With DFT (LDA), we obtain for ordered In0.5Al0.5Cl3 [No. 5] (biaxial ε_∥ = +0.5%, (001) plane) a calculated smallest direct gap of 3.667 eV.
With evGW0@r2SCAN, we obtain for Li3ReO4 [No. 121] a calculated smallest direct gap of 3.061 eV.
Calculations on ordered CaS0.5Se0.5 [No. 123] (biaxial ε_∥ = -0.75%, (001) plane) with BLYP+D3(BJ) yield a calculated smallest direct gap of 2.344 eV.
Calculations on PbSnSSe [Cm] with DFT (r2SCAN) yield a calculated smallest direct gap of 1.092 eV.
Calculations on YInGa2N4 [No. 82] (biaxial ε_∥ = -3.6%, (001) plane) with hybrid DFT (HSE06) yield a calculated smallest direct gap of 2.755 eV.
Calculations on TaIrSi [No. 216] (biaxial ε_∥ = -0.75%, (001) plane) with evGW0@r2SCAN yield a calculated smallest direct gap of 2.057 eV.
With SCAN, we obtain for HfHgSe2 [No. 166] a calculated smallest direct gap of 0.959 eV.
With GW (G₀W₀@r2SCAN), we obtain for wurtzite ZnTe (+1.12% [0001]/[1-100] shear strain) a calculated smallest direct gap of 2.519 eV. Measurements on ZnTe (P63mc) find a band gap of 2.3 eV (nanostructure, micro-photoluminescence of single nanowires at room temperature).
Calculations on ordered In0.25Al0.75P0.75Sb0.25 [No. 25] (biaxial ε_∥ = +1.5%, (001) plane) with hybrid DFT (HSE06) yield a calculated smallest direct gap of 1.590 eV, an energy relative to the unstrained cell of 3.682 meV/atom and a mean in-plane stress, positive in tension of 1.633 GPa.
With DFT (r2SCAN), we obtain for ordered CdS0.5Se0.25Te0.25 [No. 160] (under uniaxial strain of +1.5% in the [1-100] direction) a calculated smallest direct gap of 0.297 eV.
With hybrid DFT (HSE06), we obtain for MgCd2Zn3S6 [P3m1] a calculated smallest direct gap of 2.578 eV and a hole mass (harmonic mean over directions) of 0.624 m_e.
With SCAN+rVV10, we obtain for RbAg2RhF6 [No. 148] (biaxial ε_∥ = -0.8%, (11-20) plane) a calculated smallest direct gap of 2.234 eV.